1. full-Heusler Fe₂TiSi, temperature: 300, grain: 50: HSE06 hybrid DFT κL along c at 300 K (HSE06, phonon BTE) 98.75 W/m·K
2. TaRu₇ [P6̄m2, no. 187]: r2SCAN meta-GGA Allen-Dynes logarithmic average frequency ωln calculated with the r2SCAN functional 19.9 meV, λL (clean limit, r2SCAN) 44 nm, clean-limit coherence length (r2SCAN) 46 nm, Fermi-surface variation of the superconducting energy gap Δ calculated with r2SCAN 34 %, λ⟨ω²⟩ (r2SCAN) 333 meV²
3. GaTa₃N₆ [Pna2₁, no. 33]: r2SCAN meta-GGA theoretical minimum vertical gap between the valence and conduction bands 1.85 eV
4. CoSnF₇ [P2₁/c, no. 14]: HSE06+D3 theoretical minimum vertical gap between the valence and conduction bands 4.38 eV, crystal density 4.23 g/cm3
5. Be₂Sb₂O₇ [P1̄, no. 2]: r2SCAN meta-GGA mean atomic volume 10.2 Å^3/atom
6. YBiCo₂Se₅ [Pm, no. 6]: r²SCAN+rVV10 formation energy -0.81 eV atom⁻¹
7. NiNb₂N₄ [P1̄, no. 2]: r2SCAN meta-GGA crystal density 5.94 g/cm3, formation energy with respect to competing phases 86 meV atom⁻¹, E_coh 5.97 eV atom⁻¹, D(EF) 0.19 per eV per atom
8. RuV₂O₇ [Pnna, no. 52]: r²SCAN+rVV10 crystal density 5.11 g/cm3, formation energy with respect to competing phases 68 meV atom⁻¹, E_coh 5.71 eV atom⁻¹, D(EF) 0.10 per eV per atom
9. HfSn₃O₅ [I4mm, no. 107]: r²SCAN+rVV10 crystal density 7.22 g/cm3, formation energy with respect to competing phases 201 meV atom⁻¹, E_coh 5.54 eV atom⁻¹
10. LaW₂As₅ [P1̄, no. 2]: r²SCAN+rVV10 crystal density 8.69 g/cm3, formation energy with respect to competing phases 103 meV atom⁻¹, E_coh 4.98 eV atom⁻¹, D(EF) 0.49 per eV per atom
11. Sr₃Sc₂P₄ [Pnma, no. 62]: r2SCAN meta-GGA net spin moment 0.00 μ_B/atom
12. GdZrO4 [P-1]: r2SCAN meta-GGA (remark: the magnetic order is undecided) max. atomic moment 6.85 μ_B, energy gain of the FM state over the most stable alternative spin configuration -5 meV per magnetic atom
13. Cu₂MnTiO₆ [P1, no. 1]: r²SCAN+U net spin moment 0.50 μ_B/atom
14. KSrBe₂(BO₃)₂F [P6₃/m, no. 176]: r2SCAN meta-GGA mean atomic volume 11.4 Å^3/atom; vs experiment: volume = 11.38 Å³/atom (293 K, diffraction)
15. germanium (Ge) [P2₁, no. 4], (111) surface: r2SCAN meta-GGA surface energy 0.90 J m-2; vs experiment: Ge (Fd-3m): surface energy = 1.06 J/m² ((111) face, near liquid nitrogen temperature)
16. CaPtGa2O5 [Pmmm]: r2SCAN meta-GGA max. atomic moment 0.12 μ_B, volume magnetization μ0M 0.02 T, magnitude of the spin polarization at the Fermi level 53 %, energy gain of the FM state over the most stable alternative spin configuration 5 meV per magnetic atom